Q: What does LDA give for Ca3Cu2Mg (space group No. 123)?
A: The atomic volume is 23.5 Å³/atom.

Q: What does PBE0-1/3+SOC give for BiFTe (space group No. 186) (-1% biaxial strain in the (0001) plane)?
A: The atomic volume is 28.8 Å³/atom.

Q: What does r²SCAN give for CaO (space group No. 194)?
A: The atomic volume is 16.5 Å³/atom.
Experiment gives CaO (Fm-3m) a volume of 13.91 Å³/atom (diffraction).

Task: estimate the r²SCAN result for AsBiGa2 (space group No. 122).
Answer: atomic volume 27.0 Å³/atom

Q: What does MACE-MPA-0 (machine-learned potential) give for NbAu3 (space group P4/nmm)?
A: The atomic volume is 18.2 Å³/atom.

Task: estimate the LDA result for GaMn (space group No. 221).
Answer: atomic volume 11.9 Å³/atom

Q: What does SevenNet-l3i5 (machine-learned potential) give for FeW3 (space group No. 225) (remark: not the ground state)?
A: The atomic volume is 15.3 Å³/atom.

Q: What does HSE06 give for GaIn3P4 (space group No. 156)?
A: The atomic volume is 24.4 Å³/atom.